DFT results

According to r²SCAN, ZrGa2-type Al2Ti has a unit-cell parameter a of 3.914 Å, a cell parameter along the b axis of 12.08 Å, a c-axis length of 3.990 Å, a D_calc of 3.587 g cm⁻³ and a mean nearest-neighbour (NN) spacing of 2.720 Å. As measured, Al2Ti (Cmmm) has a = 3.959, b = 12.094 Å (diffraction, on the paper's own axes). As measured, Al2Ti (I41/amd) has a density of 3.512 g/cm³ (X-ray density).

According to HSE06, ZnS (zinc sulfide) in P3m1 (biaxially strained by -0.5% in the (10-10) plane) has a calculated Eg^dir of 3.341 eV, a total energy per atom referenced to zero strain of 0.426 meV/atom and a mean in-plane stress σ∥ (positive = tensile) of -0.684 GPa. Experiment gives unstrained ZnS (zinc-blende, F-43m) a band gap of 3.67 eV (298 K, direct, optical absorption).

At the MACE-MPA-0 (machine-learned potential) level, the Mg-Pt-Ni compound MgPt2Ni in Cmmm (+2.25% shear deformation between [010] and [100]) shows a total energy per atom referenced to zero strain of 2.156 meV/atom and a tangential stress of 2.130 GPa.

At the LDA level, Ti3MoGe2 (titanium molybdenum germanide) in P4/mmm (remark: doubtful: it includes the strain energy of another functional's geometry) shows a formation enthalpy of -0.45 eV/atom.

At the HSE06 level, Li2Ga2Se3Te in C2 shows a calculated Eg^dir of 2.924 eV.

According to LMBJ, AsB3N2 in I-4m2 (+2.25% [110] uniaxial strain) has a calculated Eg^dir of 1.818 eV.

According to r²SCAN, the V-Ni compound VNi5 in F-43m has a formation enthalpy of 0.01 eV/atom.

According to PET-OMAD-S (machine-learned potential), β-NNbO has a mean atomic volume of 10.6 Å3/atom. As measured, it has a volume of 10.65 Å³/atom (diffraction).

At the r2SCAN+rVV10+SOC level, TiV2C2 (titanium vanadium carbide) in R-3m shows an electronic DOS in a window of about ±0.2 eV centered on the Fermi energy of 0.328 states/eV per atom.

According to r2SCAN+D3(BJ), AgC2F6O6Se2 in P-1 has an electronic DOS in a window of about ±0.4 eV centered on the Fermi energy of 0.155 states/eV per atom and a maximum zone-centre vibrational frequency of the computational cell of 1191 1/cm.

According to LDA+U, chalcopyrite N2SiZn has an electron band mass of 0.38 mₑ.

At the PBEsol level, In2Ga5AlAs8 (indium gallium aluminum arsenide) in P3m1 shows a mean atomic volume of 24.0 Å3/atom.

According to rMS-RPBEl, the Ca-Lu-Zn compound CaLuZn in I4mm has an electronic DOS in a window of about ±0.2 eV centered on the Fermi energy of 0.802 states/eV per atom and an average band velocity magnitude at EF of 3.421 10⁵ m/s.

At the WC level, the Mg-Sc-Cu-Ag compound MgScCu2Ag2 in Imm2 shows a calculated band gap of 0.00 eV.

According to PBEsol, the Li-Ga compound Li5Ga4 in P-3m1 has an electronic DOS in a window of about ±0.2 eV centered on the Fermi energy of 0.134 states/eV per atom.

According to GFN1-xTB (tight binding), 4H hexagonal Ag (biaxially strained by +1% in the (0001) plane) has a mean atomic volume of 19.1 Å3/atom. When unstrained Ag (P63/mmc) is measured, the volume is 18.04 Å³/atom (diffraction).